MnInAlF6 (#149) by r2SCAN+U -> hole effective mass in the ab plane 2.2 m_e, m*_h,∥c 1.5 m_e
C26H24Cl2N8NiO10S2 (#2) by r2SCAN+rVV10 -> n(Ni 3d) per atom summed over filled states 8.3, barycentre of the filled part of the Ni 3d band referenced to the valence band edge E_v -1.53 eV, n(C 2p) per atom summed over filled states 2.7, barycentre of the filled part of the C 2p band referenced to the valence band edge E_v -5.25 eV, n(O 2p) per atom summed over filled states 4.7, barycentre of the filled part of the O 2p band referenced to the valence band edge E_v -3.87 eV
SnCl4·2H2O (#60) by HSE -> theoretical bandgap 4.3 eV
La2Pd4AuZn3 (P-4m2) by r²SCAN -> atomic volume 20 A^3/atom
triclinic NiV2O6 by r2SCAN+U -> asymptotic Curie temperature 11 K [experiment: Curie-Weiss temperature = 6.8 K (for Ni, from a Curie–Weiss fit, on a polycrystal)]
La3PtIn (#12) by r²SCAN -> atomic volume 32 A^3/atom
SrLaPdAu (#38) by r²SCAN -> ħω_p 3.93 eV, rms Fermi velocity ⟨v_F²⟩^(1/2) 4.68 ×10⁵ m/s, figure of merit ρ_0λ 16.0 ×10⁻¹⁶ Ω m², lowest plasma frequency ω_p 3.18 eV, plasma frequency along the direction where it is highest 4.46 eV, ρλ along the most favorable axis 13.2 ×10⁻¹⁶ Ω m²
LuGa (#63) by r²SCAN -> elastic stiffness C11 125 GPa, elastic stiffness C12 44.5 GPa, elastic stiffness C13 59.5 GPa, elastic stiffness C22 169 GPa, elastic stiffness C23 40.0 GPa, elastic stiffness C33 134 GPa